Cs2HgMnCl6 (Fm-3m) | r²SCAN+rVV10 | net spin moment 0.00 μ_B/atom
tetragonal Rb2NiMnCl6 (P4/mmm), transition: Néel | PBE force theorem, mean field | MFA Néel temperature from force-theorem J_ij 674 K
monoclinic Mg3V2O5 (C2/m) | r2SCAN meta-GGA | net spin moment 0.00 μ_B/atom
hexagonal RbMo3Se3 (P6_3/m) | r2SCAN meta-GGA | volume per atom 24.7 Å^3/atom
KCu2VSe4 (Ama2) | DFT (PBE) | volume per atom 25.7 Å^3/atom; vs measured: volume = 24.37 Å³/atom (293 K, diffraction)
rhombohedral YScSe3 (R3c) | r²SCAN+rVV10 | net spin moment 0.00 μ_B/atom
CaLa2ZrO6 (Ibca) | r2SCAN meta-GGA | theoretical E_gap 3.29 eV
triclinic AgCdUCl6 (P-1) | r²SCAN+rVV10 | net spin moment 0.33 μ_B/atom
trigonal CaBe2N2 (P-3m1) | r2SCAN meta-GGA | ρ 3.14 g/cm³ | energy of cohesion 5.03 eV/atom
monoclinic ErCl3 (C2/m) | HSE06 hybrid DFT (remark: 4f levels left out) | theoretical min. direct gap 6.08 eV
BaCrTeO6 (Cc), bands: r2scan, kelvin: 600 | r²SCAN+DMFT on the frontier bands at 600 K, paramagnetic | theoretical electronic gap of the paramagnetic phase from dynamical mean-field theory applied to the frontier bands 2.8 eV | long-lived local moment along one axis from paramagnetic DMFT on the frontier bands 2 μB
trigonal Li2SrTe2 (P-3m1) | DD-r²SCANH with spin-orbit coupling | theoretical E_gap 3.54 eV
triclinic CuMo2Cl7 (P-1) | r²SCAN+rVV10 | volume per atom 21.6 Å^3/atom
monoclinic CoNi14In7 (Cm) | r2SCAN meta-GGA | E_f -0.07 eV/atom
CsSrI3 (Cmcm) | r²SCAN+rVV10 | E_f -1.91 eV/atom
Mg2VO3 (Imm2) | r2SCAN meta-GGA | net spin moment 0.00 μ_B/atom